Simulation summary

AgScSeS (P3m1); r2SCAN; optical dielectric constant calculated with r2SCAN: 7.94
tetragonal CuAl$_3$P$_2$Se$_2$ (P-4m2); r2SCAN; optical dielectric constant calculated with r2SCAN: 7.11
cubic Hf$_3$N$_4$; r2SCAN; optical dielectric constant calculated with r2SCAN: 10.08
hexagonal La$_2$O$_2$S; r2SCAN; optical dielectric constant calculated with r2SCAN: 4.87 [experimental value: electronic permittivity = 4.67]
orthorhombic CaNb$_2$O$_4$ (Pbcm); r2SCAN; optical dielectric constant calculated with r2SCAN: 7.87
monoclinic SrBi$_2$O$_4$ (C2/m); r2SCAN; optical dielectric constant calculated with r2SCAN: 4.65
tetragonal ordered AgGa$_{0.5}$Al$_{0.5}$Te$_2$ (I-4); r2SCAN; optical dielectric constant calculated with r2SCAN: 8.67
perovskite TmGaO$_3$; r2SCAN; optical dielectric constant calculated with r2SCAN: 4.12
orthorhombic Zn$_2$BeO$_3$ (Imm2); r2SCAN; optical dielectric constant calculated with r2SCAN: 3.76
CaSc2Te4 (P2/m); r2SCAN; optical dielectric constant calculated with r2SCAN: 8.73
BaLaGaO4 (P212121); r2SCAN; optical dielectric constant calculated with r2SCAN: 4.04
cubic Hf$_3$SiO$_8$ (P-43m); r2SCAN; optical dielectric constant calculated with r2SCAN: 4.41
orthorhombic Hg$_2$CdSeS$_2$ (Cmc2$_1$); r2SCAN; optical dielectric constant calculated with r2SCAN: 8.91
rhombohedral AuSiP (R3m); r2SCAN; optical dielectric constant calculated with r2SCAN: 12.47
monoclinic Rb$_2$NdP$_5$O$_{15}$ (Cc); r2SCAN; optical dielectric constant calculated with r2SCAN: 2.52
trigonal Ba$_5$Nb$_4$O$_{15}$ (P-3m1); r2SCAN; optical dielectric constant calculated with r2SCAN: 4.64
orthorhombic La$_3$BiSe$_6$ (Cmc2$_1$); r2SCAN; optical dielectric constant calculated with r2SCAN: 7.71
Cd3ZnS4 (P-43m); r2SCAN; optical dielectric constant calculated with r2SCAN: 5.50
zinc-blende BeO; r2SCAN; optical dielectric constant calculated with r2SCAN: 2.96 [experimental value: BeO (wurtzite, P63mc): electronic permittivity = 2.95]
monoclinic ordered Sc$_{0.25}$Al$_{0.75}$N (Cm); r2SCAN; optical dielectric constant calculated with r2SCAN: 4.81
cubic YSc$_3$O$_6$ (Ia-3); r2SCAN; optical dielectric constant calculated with r2SCAN: 4.15
wurtz-kesterite Ag$_2$ZnSiS$_4$; r2SCAN; optical dielectric constant calculated with r2SCAN: 5.81
kotoite-type Mg$_3$(BO$_3$)$_2$; r2SCAN; optical dielectric constant calculated with r2SCAN: 2.75
Ga2SbAs (I-42d); r2SCAN; optical dielectric constant calculated with r2SCAN: 13.23